LuBSe3 (R-3c) / DFT (PBEsol) / bulk modulus: 61 GPa
Al6P5N (P31m) / PET-OMAD-S (machine-learned potential) / bulk modulus: 94 GPa
InBP2 (P3m1) / PET-OMAD-S (machine-learned potential) / bulk modulus: 89 GPa
xenotime YPO4 (I41/amd) / DFT (PBEsol) / bulk modulus: 147 GPa [experimental value: bulk modulus = 132 GPa (zircon, ultrasound)]